- D022 titanium trialuminide in I4/mmm, pH: 7: a Pourbaix diagram (r2SCAN, with tabulated energies of ions and oxides) ΔG_pbx (pH 7, 1.23 V) 8.06 eV per atom, proportion of atoms other than O and H forming aqueous or gaseous species at 1.23 V and pH 7 0.00 %, Pilling–Bedworth ratio for the O-containing solids formed at pH 7 and 1.23 V 2.7
- YTa2N4 in Cmcm, pH: 7: a Pourbaix diagram (r2SCAN, with tabulated energies of ions and oxides) ΔG_pbx (pH 7, 1.23 V) 3.39 eV per atom, proportion of atoms other than O and H forming aqueous or gaseous species at 1.23 V and pH 7 57 %, Pilling–Bedworth ratio for the O-containing solids formed at pH 7 and 1.23 V 1.4
- WSiO5 in P4/n, pH: 7: a Pourbaix diagram (r2SCAN, with tabulated energies of ions and oxides) ΔG_pbx (pH 7, 1.23 V) 0.08 eV per atom, proportion of atoms other than O and H forming aqueous or gaseous species at 1.23 V and pH 7 100 %, Pilling–Bedworth ratio for the O-containing solids formed at pH 7 and 1.23 V 0.0